First-principles data

## AgCuAl2 (space group No. 160)
DFT-r2SCAN results
atomic volume: 15.1 Å³/atom

## soda ash (space group No. 12), +1% biaxial strain parallel to (010)
DFT-PBE results
remark: without LO-TO splitting
highest phonon wavenumber at q = 0 (without LO–TO splitting): 1398 cm^-1
experimental value: Na2CO3 (C2/m): highest zone-centre phonon = 1425 cm⁻¹ (film, 80 K, infrared absorption)

## Fe3CoPt3Ni5 (space group No. 25)
SevenNet-l3i5 (machine-learned potential) results
remark: without LO-TO splitting
highest phonon wavenumber at q = 0 (without LO–TO splitting): 268 cm^-1

## GaAlSb2 (space group P-4m2)
DFT-PBEsol results
atomic volume: 29.0 Å³/atom

## thoria (space group No. 62)
PET-OMat-S (machine-learned potential) results
atomic volume: 13.9 Å³/atom
experimental value: ThO2 (Fm-3m): volume = 14.57 Å³/atom (diffraction)

## AlRh (space group No. 12)
PET-MAD-S 1.6 (machine-learned potential) results
atomic volume: 13.7 Å³/atom

## epsilon-bismuth(III) oxide (space group No. 56)
SevenNet-0+D3(BJ) (machine-learned potential) results
formation energy from the elements: -1.29 eV/atom
experimental value: Bi2O3 (P21/c): formation enthalpy = -577 kJ/mol (298 K)

## BiTaN2Cl2 (space group No. 65)
DFT-PBE results
atomic volume: 19.2 Å³/atom

## ordered InP0.6As0.4 (space group No. 119)
PET-OMat-S (machine-learned potential) results
atomic volume: 27.7 Å³/atom

## SBr (space group No. 41)
r2SCAN+rVV10 results
electron effective mass m*: 3.27 m_0

## rock-salt cadmium telluride
PW91 results
density of states within about 0.2 eV of the Fermi energy: 0.446 states/eV per atom
mean carrier speed at the Fermi energy: 5.412 10⁵ m/s

## MnFe3Pd2Ni2 (space group No. 99)
PET-OMat-S (machine-learned potential) results
bulk elastic modulus: 111 GPa

## ordered In0.25Ga0.25Al0.5Sb (space group No. 1), Cm ordering, 54% unlike pairs
PET-MAD-S 1.6 (machine-learned potential) results
atomic volume: 30.7 Å³/atom

## β-sodium disulfide
DFT-PBE results
atomic volume: 22.9 Å³/atom
experimental value: NaS (R-3m): volume = 26.23 Å³/atom (diffraction)

## tetragonal zirconium oxysulfide, +1.5% biaxial strain parallel to (001), zero out-of-plane strain
DFT (LDA) results
reciprocal of the direction-averaged inverse hole effective mass: 0.441 m_0
strain energy: 8.216 meV atom⁻¹
half-trace of the in-plane stress tensor (compression negative): 6.427 GPa

## CoNi2Cu (space group P2/m), -0.8% uniaxial strain along [010]
DFT-PBEsol results
maximum distance from Ni to its first-shell neighbors: 2.482 Å
mean strain normal to the load axis: 0.227 %

## WTaGeSi3 (space group No. 8)
AM05 results
density of states within about 0.2 eV of the Fermi energy: 0.236 states/eV per atom

## HfPt6Si6 (space group No. 191), 10 GPa
DFT-PBEsol results
atomic volume: 14.6 Å³/atom

## Hf5CrN6 (space group P4/mmm), on the lattice of Hf5TiN6
DFT-PBE results
magnetic moment: 0.22 μ_B/atom

## SrBiO2F, free-standing 2D crystal
SevenNet-l3i5 (machine-learned potential) results
formation energy from the elements: -2.28 eV/atom

## ordered MnPS1.5Te1.5, free-standing 2D crystal
DFT-PBE results
magnetic moment: 0.85 μ_B/atom

## Rh3Si2 (space group No. 164), -1% biaxial strain parallel to (0001)
MACE-MPA-0 (machine-learned potential) results
wavenumber of the lowest-lying optical phonon at the Brillouin zone centre (negative if imaginary): 174.7 cm^-1

## ordered Ba0.5Sr0.5TaO3 (space group No. 123), +1.6% [100] uniaxial strain
RPBE results
remark: doubtful: the k-mesh, or the interpolation on it, may be too coarse
total DOS at the Fermi energy: 0.237 states/eV per atom

## TaNbCrN3 (space group No. 44)
SevenNet-0 (machine-learned potential) results
formation energy from the elements: -0.77 eV/atom

## Sr2MgGe2O7 (space group No. 113), +0.5% [001] uniaxial strain
rSCAN results
remark: doubtful
reciprocal of the direction-averaged inverse hole effective mass: 6.332 m_0

## Bi2O2Se (space group R-3m)
PBE+D3(BJ) results
atomic volume: 20.2 Å³/atom
experimental value: Bi2O2Se (I4/mmm): volume = 18.49 Å³/atom (diffraction)

## cubic perovskite strontium cobaltite
LAK results
density of states within about 0.2 eV of the Fermi energy: 0.485 states/eV per atom
electron spin polarization in an energy window around E_F: -59.70 %
maximum local spin moment: 2.534 μ_B
experimental value: ordered moment = 2.5 μB (cubic perovskite, single crystal, for Co, high-pressure synthesis)

## NbSi3C2Ge2 (space group Amm2), at 5 GPa
DFT-PBE results
density of states within about 0.2 eV of the Fermi energy: 0.315 states/eV per atom

## ordered Rb0.5Na0.5PbBr3 (space group No. 123)
SevenNet-l3i5 (machine-learned potential) results
wavenumber of the lowest-lying optical phonon at the Brillouin zone centre (negative if imaginary): -54.72 cm^-1

## A15 Mo3Os (space group No. 223), -1.2% biaxial strain parallel to (001)
DFT-PBE results
density of states within about 0.2 eV of the Fermi energy: 0.987 states/eV per atom

## TaWMoN3 (space group No. 174)
MACE-MPA-0 (machine-learned potential) results
atomic volume: 10.8 Å³/atom

## ordered In0.5Ga0.25Al0.25P (space group No. 1), Cm ordering, 46% unlike pairs
DFT-HSE06 results
theoretical band gap: 1.81 eV
experimental value: In0.5Ga0.25Al0.25P (alloy, F-43m): band gap = 2.25 eV (disordered alloy, at direct-indirect crossover composition)